Simulation summary

Within RPA@PBEsol, L21 TaFe2Ga (remark: doubtful: it includes the strain energy of another functional's geometry) is found to have a heat of formation of -0.32 eV atom⁻¹. Within BLYP, Mo4Ir3Rh (space group I4/mmm) (remark: doubtful: it includes the strain energy of another functional's geometry) is found to have a mixing energy relative to MoIr and MoRh in the P4/mmm structure of -4.532 meV per atom. Experimentally, GeS (Pnma) has a = 10.44, b = 3.65, c = 4.3 Å (diffraction, on the paper's own axes). Experimentally, unstrained GeS (orthorhombic, Pnma) has a density of 4.24 g/cm³. Within r2SCAN+rVV10, alpha-germanium monosulfide (-1.6% [001] uniaxial strain) is found to have a cell parameter a of 10.58 angstrom, a cell parameter along the b axis of 3.629 angstrom, a c-axis lattice parameter of 4.350 angstrom, a calculated density of 4.162 g/cm^3, an average nearest-neighbor distance of 2.428 angstrom and a minimum first-shell coordination distance d_min of S of 2.428 angstrom. BTeF (space group R3m) was studied in r2SCAN+D3(BJ) (remark: without LO-TO splitting), where its highest-frequency Γ mode without LO–TO splitting equals 1161 cm⁻¹. MgLa2Zn3Al4 (space group P-4m2) was studied in PET-MAD-S 1.6 (machine-learned potential), where its cell volume per atom equals 20.5 Å^3/atom. As measured, unstrained NiTi (P21/m) has a volume of 13.68 Å³/atom (diffraction). Within DFT-LDA, NiTi (space group P21/m) (+1% uniaxial strain along [100]) is found to have a cell volume per atom of 12.9 Å^3/atom. HfO2 (space group P42/nmc) (+1.8% shear strain between [001] and [110]) was studied in r2SCAN meta-GGA, where its frequency of the lowest Γ-point optical mode (negative values denote imaginary frequencies) equals 62.85 cm⁻¹. Within vdW-DF-cx, NiPdZn10 (space group C2/m) is found to have a theoretical bandgap energy of 0.00 eV. SrBeSbH (space group P3m1) (-1.5% [0001] uniaxial strain) was studied in SOGGA11, where its frequency of the lowest Γ-point optical mode (negative values denote imaginary frequencies) equals 115.2 cm⁻¹. Within DFT (PBEsol), V2Ga3 (space group C2/m) is found to have a frequency of the lowest Γ-point optical mode (negative values denote imaginary frequencies) of 116.7 cm⁻¹. Zr2Pd2LiAg (space group Amm2) was studied in BEEF-vdW, where its DOS near EF (about ±0.2 eV) equals 0.699 states/eV per atom. SnZn4Se5 (space group I-4) was studied in HSE06 hybrid DFT, where its frequency of the lowest Γ-point optical mode (negative values denote imaginary frequencies) equals 54.33 cm⁻¹. SrRuIrSe6 (space group P312) was studied in HSE06 hybrid DFT, where its DOS near EF (about ±0.2 eV) equals 0.219 states/eV per atom. SrCa4O5 (space group C2/m) (ε_biax = -1.6% in the (001) plane) was studied in DFT (PBEsol), where its cell volume per atom equals 13.9 Å^3/atom. rhombohedral BaTiO3 (space group R3m) (-1.6% biaxial strain in the (11-20) plane) was studied in TPSS, where its elastic strain energy equals 8.098 meV per atom and its mean in-plane stress σ∥ (positive = tensile) equals -6.050 GPa. Within r2SCAN+rVV10, In3AlN4 (space group R3m) (remark: doubtful: it includes the strain energy of another functional's geometry) is found to have a heat of formation of -0.46 eV atom⁻¹. Fr4K2IBr5 (space group Cm) was studied in DFT (PBEsol), where its heat of formation equals -1.78 eV atom⁻¹. Ga3PAs2 (space group P3m1) (+1.5% uniaxial strain along [0001]) was studied in MACE-MPA-0+D3(BJ) (machine-learned potential), where its elastic strain energy equals 1.933 meV per atom and its uniaxial stress σ (positive in tension) equals 1.880 GPa. TiNbSi4 (space group F222) was studied in PET-OMat-S (machine-learned potential), where its frequency of the lowest Γ-point optical mode (negative values denote imaginary frequencies) equals 192.3 cm⁻¹. RuCu3 (space group Pmmm) was studied in DFT (PBEsol), where its frequency of the lowest Γ-point optical mode (negative values denote imaginary frequencies) equals 101.3 cm⁻¹, its λep equals 0.379 and its electronic MFP λe (T = 300 K) equals 7.225 nm. Within r2SCAN-L, Hf2CuIn (space group P4/mmm) is found to have a cell volume per atom of 19.0 Å^3/atom. beta-SrCN2 (space group R-3m) (at 4 GPa) was studied in DFT (PBEsol), where its conduction-band effective mass equals 0.57 mₑ. Within HSE06 hybrid DFT, Pb2HfTiO6 (space group Imm2) is found to have a heat of formation of -2.39 eV atom⁻¹. Within DFT (PBEsol), CuTlI4 (space group I-4) is found to have a hole effective mass (harmonic mean over directions) of 0.522 mₑ, a shear modulus (VRH average) of 5.57 GPa, a modulus of elasticity (Hill average) of 13.73 GPa, a c11 of 12.00 GPa and a c12 of 4.21 GPa.